DFT results

[r2SCAN] Ag3As0.75P0.25O4 in P-43n, #218, random solid solution (remark: The cell didn't keep the structure that is given, since the atoms of one kind of site moved 0.27 Å together, so its values are those of a distorted form): mean lengths of the given structures bonds (As–O) = 1.70 Å, mean lengths of the given structures bonds (P–O) = 1.55 Å
[r²SCAN with HSE06 band edges] Al2C3N6 in R-3c, #167, titanium substitutional on aluminum (Ti_Al): transition level above valence band (+1/0) = 2.27 eV, transition level below conduction band (+1/0) = 1.91 eV, transition level above valence band (0/-1) = 3.85 eV, transition level below conduction band (0/-1) = 0.33 eV
[r²SCAN with HSE06 band edges] Hg2P2O7·2H2O in P-1, #2, magnesium substitutional on mercury (Mg_Hg), crystallographic site 2i, (x, y, z) = (0.19, 0.23, 0.02): transition level above valence band (+1/0) = 0.90 eV, transition level below conduction band (+1/0) = 2.88 eV
[r2SCAN] Y7In3N2 (yttrium indium nitride) in Cmmm, #65, (110) surface, Y-terminated, with YN, Y and YN beneath: work function = 3.04 eV
[r2SCAN] Zn0.733Pd0.267S in F-43m, #216, random solid solution: mean sizes of spin moments in atomic spheres (Pd) = 0.14 μB
[r2SCAN] Ba2ZrF8 in Pnma, (001) surface, ending in F over 2 F: outer atoms move out from slab middle (F) = -0.17 Å
[r2SCAN] Y-Co compound YCo5 in P6/mmm, #191: magnetic moment = 1.32 μB/atom [expt.: saturation moment per atom = 1.388 μB]
[r²SCAN+rVV10 with HSE06 band edges] molybdenum trioxide-II in P2_1/m, #11, interstitial lithium (Li_i) (remark: further charges may be stable): transition level above valence band (+1/0) = 2.69 eV, transition level below conduction band (+1/0) = 0.59 eV
[r²SCAN+rVV10 with HSE06 band edges] SrCa3Te4 in Cmmm, Sr vacancy, in the growth that favours it most: formation energy with Fermi level in mid gap = 0.77 eV
[r2SCAN] HfNb2C2 (hafnium niobium carbide) in Immm, #71: formation energy = -0.74 eV/atom
[r2SCAN] covellite copper(II) sulfide, neutral sulfur vacancy (V_S), lattice site 4e, (x, y, z) = (0, 0, 0.06), at the S-rich chemical potential: formation energy = 1.74 eV
[r2SCAN] NaPTeO5 in P-1, (001) surface, ending in O over Na: outer atoms move out from slab middle (O) = 0.18 Å
[r2SCAN] Ni8GeSi7 in P-1, (010) surface, ending in Ni over Si, Ni, Si and Ge: surface energy = 1.90 J/m2
[HSE06] alpha-quartz SiO2 in P3221, Zr on Si's site next to interstitial K (remark: the host may rearrange around Zr_Si–K_i(-1); Zr_Si–K_i(-1) may not be converged; the host may rearrange around K_i(-1)): binding energy (positive if they attract) (Fermi level at the conduction band's bottom) = 0.13 eV
[r2SCAN] Ba-Ca-Mg compound Ba2Ca3Mg2 in Cmmm, #65, (001) surface, terminated by a half-occupied layer of CaMg2, with Ba2Ca2 beneath: tensile surface stress averaged over directions = 0.3 N/m
[HSE06] rubidium iron pyrophosphate in P2_1/c, #14, (001) surface, terminated by a half-occupied layer of O, with a half-occupied layer of O and Rb beneath, from the bulk band edges: electron affinity = 4.59 eV